band alignment in G0W0 (on r²SCAN's bands) gives the (010) facet of Be4GaSbTe4 [#44] an ionisation energy by G0W0 of 5.53 eV and an electron affinity by G0W0 at the most stable face of 3.41 eV. band alignment in G0W0 (on r²SCAN's bands) predicts that the (010) surface of PbLaO2Br [Cmcm] has an ionisation energy by G0W0 of 7.16 eV and an electron affinity by G0W0 at the most stable face of 2.79 eV. band alignment in G0W0 (on r²SCAN's bands) gives the (0001) facet of Li2PtCl6 [#162] an ionisation energy by G0W0 of 9.32 eV and an electron affinity by G0W0 of 4.67 eV. band alignment in G0W0 (on r²SCAN's bands) gives the (01-1) facet of PbZn4Sn3O12 [#1] an ionisation energy by G0W0 of 8.98 eV and an electron affinity by G0W0 of 6.22 eV. band alignment in G0W0 (on r²SCAN's bands) gives the (110) facet of zinc telluride (ZnTe) [#216] an ionisation energy by G0W0 of 6.19 eV and an electron affinity by G0W0 at the most stable face of 3.55 eV. Experimentally, it has an ionisation energy of 5.76 eV ((110) face). Experimentally, ZnTe (zincblende, F-43m) has an electron affinity of 3.53 eV (300 K). band alignment in G0W0 (on r²SCAN's bands) gives the (101) surface of PbSnF8 [I-4] an ionisation energy by G0W0 of 13.18 eV and an electron affinity by G0W0 at the most stable face of 7.74 eV. band alignment in G0W0 (on r²SCAN's bands) predicts that the (0001) surface of delafossite AgRhO2 [R-3m] has an ionisation energy by G0W0 of 6.82 eV and an electron affinity by G0W0 at the most stable face of 5.35 eV. band alignment in G0W0 (on r²SCAN's bands) gives the (0001) facet of PbBi2O6 [#162] an ionisation energy by G0W0 of 6.45 eV and an electron affinity by G0W0 at the most stable face of 4.93 eV. band alignment in G0W0 (on r²SCAN's bands) gives the (100) facet of Ge2SeS [#11] an ionisation energy by G0W0 of 5.52 eV and an electron affinity by G0W0 of 3.79 eV. In experiments on Ge2SeS (alloy, Pnma), the ionisation energy is 5.6 eV (XPS). band alignment in G0W0 (on r²SCAN's bands) gives the (001) surface of BaPbOI2 [C2/m] an ionisation energy by G0W0 of 7.35 eV and an electron affinity by G0W0 at the most stable face of 3.25 eV. band alignment in G0W0 (on r²SCAN's bands) gives the (010) surface of Pb2Ti7SnO20 [Cmm2] an ionisation energy by G0W0 of 8.13 eV and an electron affinity by G0W0 at the most stable face of 5.70 eV. band alignment in G0W0 (on r²SCAN's bands) gives the (110) surface of LiGaGeO4 [P4122] an ionisation energy by G0W0 of 8.46 eV and an electron affinity by G0W0 at the most stable face of 2.71 eV. G0W0 from r²SCAN, with the vacuum from r²SCAN predicts that the (100) facet of Rb2B9C2N7 [#38] (against: water) has an ionisation energy by G0W0 of 1.90 eV and an electron affinity by G0W0 of -0.82 eV. band alignment in G0W0 (on r²SCAN's bands) predicts that the (1-10) facet of V2Mo2O11 [#2] has an ionisation energy by G0W0 of 8.81 eV and an electron affinity by G0W0 at the most stable face of 6.04 eV. band alignment in G0W0 (on r²SCAN's bands) predicts that the (2-1-16) surface of TlZn2TaO6 [R3] has an ionisation energy by G0W0 of 7.43 eV and an electron affinity by G0W0 at the most stable face of 3.95 eV. band alignment in G0W0 (on r²SCAN's bands) gives the (0001) surface of CdI2-type MgI2 [P-3m1] an ionisation energy by G0W0 of 8.02 eV and an electron affinity by G0W0 at the most stable face of 2.32 eV. band alignment in G0W0 (on r²SCAN's bands) predicts that the (110) surface of Ag3NbSe4 [P-43m] has an ionisation energy by G0W0 of 5.54 eV and an electron affinity by G0W0 at the most stable face of 3.12 eV. band alignment in G0W0 (on r²SCAN's bands) predicts that the (201) surface of NbReO6 [P4] has an ionisation energy by G0W0 of 9.92 eV and an electron affinity by G0W0 at the most stable face of 7.78 eV. band alignment in G0W0 (on r²SCAN's bands) gives the (001) facet of TlSbF8 [#4] an ionisation energy by G0W0 of 12.92 eV and an electron affinity by G0W0 at the most stable face of 7.62 eV. band alignment in G0W0 (on r²SCAN's bands) gives the (01-15) facet of LiTaWO6 [#146] an ionisation energy by G0W0 of 8.97 eV and an electron affinity by G0W0 at the most stable face of 4.27 eV. band alignment in G0W0 (on r²SCAN's bands) gives the (10-14) surface of AgTaO3 [R-3c] an ionisation energy by G0W0 of 7.29 eV and an electron affinity by G0W0 at the most stable face of 3.66 eV.